DFT results

| Crystal | Space group | Case | Functional | Remark | Result | expt. |
|---|---|---|---|---|---|---|
| Cs<sub>3</sub>GaF<sub>6</sub> | R-3 | - | DFT-r2SCAN | doubtful | hole mass (harmonic mean over directions) 5.676 m_e | - |
| ZrNi<sub>3</sub>Ge<sub>2</sub> | P6<sub>3</sub>/mmc | neutral Zr monovacancy, 36-site supercell | MGGAC | - | density of states within about 0.4 eV of the Fermi level 0.595 states/eV per atom | - |
| TiPtSi | Pnma | - | DFT-r2SCAN | - | lattice constant a 6.351 Å; lattice constant b 3.793 Å; lattice constant c 7.347 Å | a = 6.336, b = 3.802, c = 7.337 Å (powder XRD, on the paper's own axes) |
| La2Ir3CoSi4 | P-4m2 | - | GAM | - | density of states within about 0.4 eV of the Fermi level 0.537 states/eV per atom | - |
| Co<sub>6</sub>Al<sub>7</sub>Ga | Pm | - | DFT-HSE06 | - | theoretical band gap 0.00 eV | - |
| Pb<sub>10</sub>Mg<sub>2</sub>Te<sub>3</sub>Se<sub>6</sub>S<sub>3</sub> | I4/mmm | - | DFT-PBEsol | - | formation energy -0.55 eV/atom | - |
| B2 cobalt aluminide | Pm-3m | Cd replacing Al, 1 out of 16 | DFT-HSE06 | - | substitution energy 2.80 eV | - |
| Ca2Ta2O7 | C2/m | Nb substituting for Ta, 1 in 6 | r2SCAN+rVV10 | - | substitution energy 0.52 eV | - |
| dihafnium sulfide (Hf<sub>2</sub>S) | P-3m1 | Mo replacing Hf, 1 out of 18 | DFT-r2SCAN | - | substitution energy 2.33 eV | - |
| HfTi<sub>3</sub>Se<sub>8</sub> | P1 | - | MS0 | doubtful: it includes the strain energy of another functional's geometry | formation energy -1.02 eV/atom | - |
| V<sub>2</sub>CuAu<sub>3</sub> | Pm | - | DFT-PBEsol | - | magnetic moment 0.53 μB/atom | - |
| (100) ZrFeNiSi<sub>2</sub> surface | I-4m2 | 5.6 Å slab | DFT-r2SCAN | doubtful | surface energy 2.36 J/m2 | - |
| (110) Zr<sub>4</sub>TiN<sub>5</sub> surface | I4/m | 10.0 Å slab | DFT-HSE06 | doubtful: it includes the strain energy of another functional's geometry | surface energy 2.29 J/m2 | - |
| Ca<sub>4</sub>Au<sub>6</sub>In<sub>2</sub>AlGa<sub>7</sub> | I-42m | - | DFT-PBEsol | - | density of states within about 0.4 eV of the Fermi level 0.397 states/eV per atom; energy of mixing from Ca2Au3InGa4 and Ca2Au3InAl4 in the P-4m2 structure -8.848 meV/atom | - |
| (001) MnIr<sub>2</sub>Ni<sub>6</sub> surface | P-1 | 16.2 Å slab | r2SCAN+rVV10 | not the ground state | density of states within about 0.2 eV of the Fermi level 0.906 states/eV per atom; spin polarisation near the Fermi level -41.03 %; largest spin moment on one atom 3.524 μB | - |
| Fe5Co | P-3m1 | - | DFT-PBEsol | - | density of states within about 0.2 eV of the Fermi level 0.838 states/eV per atom; spin polarisation near the Fermi level 28.56 %; largest spin moment on one atom 2.495 μB | - |